According to GGA-PBE, C15 Co2Ti (Fd-3m, cubic) has a V/N of 12 Å3/atom. In experiments on it, the volume is 12.55 Å³/atom (diffraction).